DFT results

| Formula | Space group | Case | Theory | Remark | Result | measured |
|---|---|---|---|---|---|---|
| carbon dioxide | P6₄22, no. 181 | - | PBEsol | - | volume 8.1 Å³ per atom | CO2 (Pa-3): volume = 14.82 Å³/atom (150 K, diffraction) |
| Pb3CdSeTe3 | Pmmm | -3.6% uniaxial strain along [010], other dimensions held | PBEsol | - | uniaxial stress, positive in tension -5.265 GPa | - |
| WCrTiN₃ | P3m1, no. 156 | at p = 6 GPa | LAK | - | density of states within about 0.2 eV of the Fermi level 0.352 states/eV per atom; spin polarisation near the Fermi level -33.99 %; largest spin moment on one atom 2.464 μB | - |
| Ni₃PtGe₄ | R3, no. 146 | - | PET-OMat-S (machine-learned potential) | - | energy of formation -0.17 eV per atom | - |
| CoAgCu2Al6 | P3m1 | - | PBEsol | - | volume 14.9 Å³ per atom | - |
| Co₆VNb | R3m, no. 160 | - | PBE | - | energy of formation -0.15 eV per atom | - |
| ZrReSe4 | P-6m2 | +2.4% uniaxial strain along [11-20] | PBE+D3(BJ) | - | density of states within about 0.2 eV of the Fermi level 0.567 states/eV per atom; energy relative to the unstrained cell 1.121 meV/atom; uniaxial stress, positive in tension 1.292 GPa | - |
| ferroelectric LN | R3c, no. 161 | +1.5% (0001) biaxial strain | HSE06@PBE | - | calculated band gap 5.42 eV | unstrained LiNbO3 (R3c): optical gap = 3.7 eV (single crystal) |
| Al₃NiGd | Pnma, no. 62 | - | PBE+U | - | net moment 1.47 μB per atom | - |
| ordered Ta₀.₈Nb₀.₂C | R-3m, no. 166 | - | LDA | - | energy of formation -0.66 eV per atom | - |
| Sn₂CdZnPbS₅ | I4mm, no. 107 | - | PET-OMAD-S (machine-learned potential) | - | lowest optical phonon at the zone centre (negative if imaginary) -132.1 cm⁻¹ | - |
| dhcp aluminum | - | - | MEAM (force field) | without LO-TO splitting | top optical phonon 307 cm⁻¹ | - |
| ZrSSe | - | isolated sheet | HSE06@PBE | doubtful | electron affinity 4.67 eV | - |
| monoclinic cobalt diantimonide | P2₁/c, no. 14 | (001) plane strained biaxially by +3%, remaining dimensions unchanged | PET-OMat-S (machine-learned potential) | - | energy relative to the unstrained cell 25.44 meV/atom; mean in-plane stress, positive in tension 6.196 GPa | - |
| GaAl₂P₂As | P3m1, no. 156 | ε_[11-20] = +1%, uniaxial | GFN1-xTB (tight binding) | - | volume 22.0 Å³ per atom | - |
| Rb3CrBr6 | I4/mmm | at 2 GPa | PBEsol | - | volume 35.2 Å³ per atom | - |
| Co₂FeMn | P4mm, no. 99 | ε_[100] = +1%, uniaxial | WC | doubtful | density of states within about 0.2 eV of the Fermi level 1.363 states/eV per atom; mean Fermi velocity 2.616 10⁵ m/s; spin polarisation near the Fermi level -17.61 %; largest spin moment on one atom 1.886 μB; energy relative to the unstrained cell 0.839 meV/atom; uniaxial stress, positive in tension 3.165 GPa | - |
| GeBiSbS₄ | I-4m2, no. 119 | - | PBE | - | density 5.208 g/cm³; mean distance to the nearest neighbour 2.755 Å; lattice constant a 5.565 Å; lattice constant c 10.95 Å; mean distance from the S site to its first shell of neighbours 2.774 Å | - |
| rock-salt magnesium selenide | Fm-3m, no. 225 | - | PBEsol | - | volume 20.2 Å³ per atom | - |
| InAlAsSb | R3m | - | PBE | - | bulk modulus 48 GPa | - |
| VTiW₂O₈ | Pmmm, no. 47 | +3% (001) biaxial strain | PW91 | doubtful | calculated band gap 0.00 eV | - |
| ordered SnS₁.₇₅Te₀.₂₅ | R3m, no. 160 | - | PBEsol | - | volume 24.2 Å³ per atom | - |
| ScInN2 | P3m1 | +1.2% biaxial strain in the (0001) plane | PBE | without LO-TO splitting | top optical phonon 539 cm⁻¹ | - |
| WHfTe₂Se₂ | - | isolated sheet | revPBE | doubtful | work function 4.81 eV | - |
| AgKSeO₆ | P312, no. 149 | at p = 12 GPa | mBJ | - | mean electron mass 2.17 electron masses | - |
| Pt3ZnO6 | Cmmm | +1.5% uniaxial strain along [100] | r2SCAN | - | calculated band gap 0.39 eV | - |
| GeSi5C6 | P3m1 | +1.5% uniaxial strain along [11-20] | LDA | - | mean electron mass 0.42 electron masses | - |
| In₂ScN₃ | P3m1, no. 156 | - | PBEsol | - | energy of formation -0.58 eV per atom | - |
| SnHfSr₂O₆ | I4/m, no. 87 | - | SevenNet-l3i5 (machine-learned potential) | - | volume 13.8 Å³ per atom | - |
| ordered Sn₀.₅Si₀.₅O₂ | P2, no. 3 | fixed TiSiO₄ cell | r²SCAN0 | - | calculated smallest direct gap 5.702 eV | - |
| BaZrTe3 | P63/mmc | - | PBEsol | - | density of states within about 0.2 eV of the Fermi level 0.396 states/eV per atom | - |
| Cd3SbAs | Cmme | at 4.5 GPa | PET-MAD-S 1.6 (machine-learned potential) | - | volume 25.3 Å³ per atom | - |